Computed values

Q: What does MACE-MPA-0 (machine-learned potential) give for La2Co4ZnGe3 [P-4m2]?
A: The c44 is 49.52 GPa, the Hill-averaged Poisson ratio is 0.336, the longitudinal wave speed cL in a polycrystal is 4.448 km s⁻¹, the transverse wave speed cT in a polycrystalline solid is 2.211 km s⁻¹ and the Debye temperature from elastic constants is 287.5 K.

Task: estimate the PET-MAD-S 1.6 (machine-learned potential) result for Mg4Zn2In [R-3m].
Answer: c44 13.51 GPa, Hill-averaged Poisson ratio 0.397, longitudinal wave speed cL in a polycrystal 3.808 km s⁻¹, transverse wave speed cT in a polycrystalline solid 1.573 km s⁻¹ and Debye temperature from elastic constants 193.4 K

Task: estimate the GGA-PBEsol result for zircon-type yttrium vanadate.
Answer: c44 45.87 GPa, Hill-averaged Poisson ratio 0.337, longitudinal wave speed cL in a polycrystal 6.927 km s⁻¹, transverse wave speed cT in a polycrystalline solid 3.438 km s⁻¹ and Debye temperature from elastic constants 486.7 K
In experiments on YVO4 (I41/amd), the C44 is 48.2 GPa (zircon, 300 K, ultrasonic). In experiments on YVO4 (I41/amd), the Poisson's ratio is 0.33 (single crystal, Nd-doped).

Q: What does PET-OMat-S (machine-learned potential) give for Ta3V2 [I4/mmm]?
A: The c44 is 20.51 GPa, the Hill-averaged Poisson ratio is 0.427, the longitudinal wave speed cL in a polycrystal is 4.012 km s⁻¹, the transverse wave speed cT in a polycrystalline solid is 1.431 km s⁻¹ and the Debye temperature from elastic constants is 190.5 K.

Task: estimate the PET-OMAD-S (machine-learned potential) result for Pt2AuCu [P4mm].
Answer: c44 57.91 GPa, Hill-averaged Poisson ratio 0.377, longitudinal wave speed cL in a polycrystal 3.884 km s⁻¹, transverse wave speed cT in a polycrystalline solid 1.727 km s⁻¹ and Debye temperature from elastic constants 237.6 K

Task: estimate the PET-MAD-S 1.6 (machine-learned potential) result for RbYSTe [R3m].
Answer: c44 24.31 GPa, Hill-averaged Poisson ratio 0.240, longitudinal wave speed cL in a polycrystal 4.094 km s⁻¹, transverse wave speed cT in a polycrystalline solid 2.396 km s⁻¹ and Debye temperature from elastic constants 249.0 K

Q: What does PET-OMAD-S (machine-learned potential) give for GaAl3Sb4 [I-42m]?
A: The c44 is 37.10 GPa, the Hill-averaged Poisson ratio is 0.248, the Vickers hardness (empirical model) is 4.345 GPa, the longitudinal wave speed cL in a polycrystal is 4.334 km s⁻¹, the transverse wave speed cT in a polycrystalline solid is 2.510 km s⁻¹ and the Debye temperature from elastic constants is 270.0 K.

Task: estimate the GGA-PBEsol result for SnSi6C [P-42m].
Answer: c44 49.49 GPa, Hill-averaged Poisson ratio 0.297, Vickers hardness (empirical model) 6.831 GPa, longitudinal wave speed cL in a polycrystal 6.833 km s⁻¹, transverse wave speed cT in a polycrystalline solid 3.671 km s⁻¹ and Debye temperature from elastic constants 461.4 K

Task: estimate the PET-OMat-S (machine-learned potential) result for Hf4C2SbTe [P-6m2].
Answer: c44 103.6 GPa, Hill-averaged Poisson ratio 0.264, longitudinal wave speed cL in a polycrystal 4.642 km s⁻¹, transverse wave speed cT in a polycrystalline solid 2.630 km s⁻¹ and Debye temperature from elastic constants 334.6 K

Task: estimate the PET-MAD-S 1.6 (machine-learned potential) result for Ga5SbAs4 [I-4m2].
Answer: c44 49.69 GPa, Hill-averaged Poisson ratio 0.235, Vickers hardness (empirical model) 5.806 GPa, longitudinal wave speed cL in a polycrystal 4.564 km s⁻¹, transverse wave speed cT in a polycrystalline solid 2.685 km s⁻¹ and Debye temperature from elastic constants 307.3 K

Q: What does SevenNet-0 (machine-learned potential) give for Hf2SnAs3 [P-4m2]?
A: The c44 is 5.74 GPa, the Hill-averaged Poisson ratio is 0.415, the longitudinal wave speed cL in a polycrystal is 3.798 km s⁻¹, the transverse wave speed cT in a polycrystalline solid is 1.448 km s⁻¹ and the Debye temperature from elastic constants is 179.4 K.

Q: What does GGA-PBEsol give for Ta5V [P-3m1]?
A: The c44 is 63.97 GPa, the Hill-averaged Poisson ratio is 0.356, the longitudinal wave speed cL in a polycrystal is 4.321 km s⁻¹, the transverse wave speed cT in a polycrystalline solid is 2.045 km s⁻¹ and the Debye temperature from elastic constants is 266.6 K.

Task: estimate the SevenNet-0 (machine-learned potential) result for AgMg2GaO4 [I-42m].
Answer: c44 48.79 GPa, Hill-averaged Poisson ratio 0.356, longitudinal wave speed cL in a polycrystal 5.787 km s⁻¹, transverse wave speed cT in a polycrystalline solid 2.737 km s⁻¹ and Debye temperature from elastic constants 388.4 K

Q: What does SevenNet-l3i5 (machine-learned potential) give for Nb2Co3Cu [R-3m]?
A: The c44 is 43.92 GPa, the Hill-averaged Poisson ratio is 0.365, the longitudinal wave speed cL in a polycrystal is 5.569 km s⁻¹, the transverse wave speed cT in a polycrystalline solid is 2.567 km s⁻¹ and the Debye temperature from elastic constants is 364.7 K.

Q: What does GFN1-xTB (tight binding) give for InAl4P4As [R3m]?
A: The c44 is 27.50 GPa, the Hill-averaged Poisson ratio is 0.302, the Vickers hardness (empirical model) is 4.717 GPa, the longitudinal wave speed cL in a polycrystal is 5.933 km s⁻¹, the transverse wave speed cT in a polycrystalline solid is 3.161 km s⁻¹ and the Debye temperature from elastic constants is 373.0 K.

Task: estimate the PET-MAD-S 1.6 (machine-learned potential) result for BiTeF [R-3m].
Answer: c44 9.30 GPa and Hill-averaged Poisson ratio 0.362

Task: estimate the MACE-MPA-0+D3(BJ) (machine-learned potential) result for YGaSe3 [R3m].
Answer: c44 18.06 GPa and Hill-averaged Poisson ratio 0.246

Task: estimate the SevenNet-0 (machine-learned potential) result for LaRhP [P63/mmc].
Answer: c44 20.69 GPa, Hill-averaged Poisson ratio 0.418, longitudinal wave speed cL in a polycrystal 4.502 km s⁻¹, transverse wave speed cT in a polycrystalline solid 1.692 km s⁻¹ and Debye temperature from elastic constants 208.6 K

Q: What does PET-OMat-S (machine-learned potential) give for BaIrGa2 [R-3m]?
A: The c44 is 19.67 GPa, the Hill-averaged Poisson ratio is 0.331, the longitudinal wave speed cL in a polycrystal is 3.408 km s⁻¹, the transverse wave speed cT in a polycrystalline solid is 1.711 km s⁻¹ and the Debye temperature from elastic constants is 197.6 K.

Q: What does SevenNet-l3i5 (machine-learned potential) give for LuHfN [P-6m2]?
A: The c44 is 14.48 GPa, the Hill-averaged Poisson ratio is 0.378, the longitudinal wave speed cL in a polycrystal is 3.501 km s⁻¹, the transverse wave speed cT in a polycrystalline solid is 1.548 km s⁻¹ and the Debye temperature from elastic constants is 202.6 K.

Task: estimate the Stillinger-Weber (force field) result for Cd3Zn2Te5 [I-4m2].
Answer: c44 21.56 GPa, Hill-averaged Poisson ratio 0.314, longitudinal wave speed cL in a polycrystal 3.547 km s⁻¹, transverse wave speed cT in a polycrystalline solid 1.848 km s⁻¹ and Debye temperature from elastic constants 194.7 K

Task: estimate the PET-MAD-S 1.6+D3(BJ) (machine-learned potential) result for InGa4P5 [R3m].
Answer: c44 39.19 GPa, Hill-averaged Poisson ratio 0.257, Vickers hardness (empirical model) 6.804 GPa, longitudinal wave speed cL in a polycrystal 5.632 km s⁻¹, transverse wave speed cT in a polycrystalline solid 3.222 km s⁻¹ and Debye temperature from elastic constants 386.4 K

Q: What does PET-OMat-S (machine-learned potential) give for CaLa2Zn [P4/mmm]?
A: The c44 is 20.69 GPa, the Hill-averaged Poisson ratio is 0.238, the longitudinal wave speed cL in a polycrystal is 3.183 km s⁻¹, the transverse wave speed cT in a polycrystalline solid is 1.867 km s⁻¹ and the Debye temperature from elastic constants is 190.6 K.

Task: estimate the MACE-MPA-0 (machine-learned potential) result for CaSb2ZrO6 [R3].
Answer: c44 13.67 GPa, Hill-averaged Poisson ratio 0.303, longitudinal wave speed cL in a polycrystal 4.066 km s⁻¹, transverse wave speed cT in a polycrystalline solid 2.160 km s⁻¹ and Debye temperature from elastic constants 278.3 K

Task: estimate the PET-OMat-S (machine-learned potential) result for ScYS3 [R3c].
Answer: c44 35.33 GPa, Hill-averaged Poisson ratio 0.326, longitudinal wave speed cL in a polycrystal 5.821 km s⁻¹, transverse wave speed cT in a polycrystalline solid 2.960 km s⁻¹ and Debye temperature from elastic constants 346.2 K

Q: What does PET-MAD-S 1.6 (machine-learned potential) give for GaAl3As2Sb2 [P-4m2]?
A: The c44 is 45.20 GPa, the Hill-averaged Poisson ratio is 0.256, the Vickers hardness (empirical model) is 5.164 GPa, the longitudinal wave speed cL in a polycrystal is 4.894 km s⁻¹, the transverse wave speed cT in a polycrystalline solid is 2.802 km s⁻¹ and the Debye temperature from elastic constants is 313.2 K.

Task: estimate the Stillinger-Weber (force field) result for Hg2Zn3S4Se [R3m].
Answer: c44 24.11 GPa, Hill-averaged Poisson ratio 0.349, longitudinal wave speed cL in a polycrystal 4.397 km s⁻¹, transverse wave speed cT in a polycrystalline solid 2.118 km s⁻¹ and Debye temperature from elastic constants 251.6 K

Task: estimate the PET-MAD-S 1.6+D3(BJ) (machine-learned potential) result for InAl4As4P [R3m].
Answer: c44 33.23 GPa, Hill-averaged Poisson ratio 0.268, Vickers hardness (empirical model) 5.708 GPa, longitudinal wave speed cL in a polycrystal 5.480 km s⁻¹, transverse wave speed cT in a polycrystalline solid 3.083 km s⁻¹ and Debye temperature from elastic constants 358.6 K

Task: estimate the EAM (force field) result for NiCo2Pt [P4/mmm].
Answer: c44 91.08 GPa, Hill-averaged Poisson ratio 0.366, longitudinal wave speed cL in a polycrystal 4.571 km s⁻¹, transverse wave speed cT in a polycrystalline solid 2.102 km s⁻¹ and Debye temperature from elastic constants 310.4 K

Task: estimate the MACE-MPA-0 (machine-learned potential) result for Rh3PtAl4 [P4/mmm] (remark: doubtful: the cell is unstable against strain in DFT).
Answer: c44 98.12 GPa, Hill-averaged Poisson ratio 0.349, longitudinal wave speed cL in a polycrystal 5.537 km s⁻¹, transverse wave speed cT in a polycrystalline solid 2.666 km s⁻¹ and Debye temperature from elastic constants 372.1 K

Task: estimate the PET-OMat-S (machine-learned potential) result for NbWMo2Si8 [P4/mmm].
Answer: c44 165.5 GPa, Hill-averaged Poisson ratio 0.194, longitudinal wave speed cL in a polycrystal 7.563 km s⁻¹, transverse wave speed cT in a polycrystalline solid 4.660 km s⁻¹ and Debye temperature from elastic constants 636.7 K

Task: estimate the HSE result for CaIn2PbI6 [R3].
Answer: c44 6.73 GPa, highest phonon frequency at q = 0 for the cell used in the calculation 151.8 cm⁻¹, Hill-averaged Poisson ratio 0.360, longitudinal wave speed cL in a polycrystal 2.185 km s⁻¹, transverse wave speed cT in a polycrystalline solid 1.022 km s⁻¹ and Debye temperature from elastic constants 95.78 K